DFT-PBE run on α-Ti finished: average volume per atom = 17 Å3/atom; vs measured: volume 17.64 Å³/atom (diffraction)
DFT-HSE06 run on trigonal W4S5Se3 (P3m1, trigonal), neutral W self-interstitial, 36-site supercell finished: net μ_spin per cell = 0.004 μ_B, maximum spin magnetic moment on a single atom = 0.001 μ_B
DFT (LDA) run on monoclinic Bi2SbAsSeTe5 (Pm, monoclinic), sheet, 2-layer (remark: doubtful) finished: ionisation energy = 5.1 eV
HSE06@PBE run on CdMg2Zn2O5 (Cm) finished: calculated VBM–CBM gap = 2.7 eV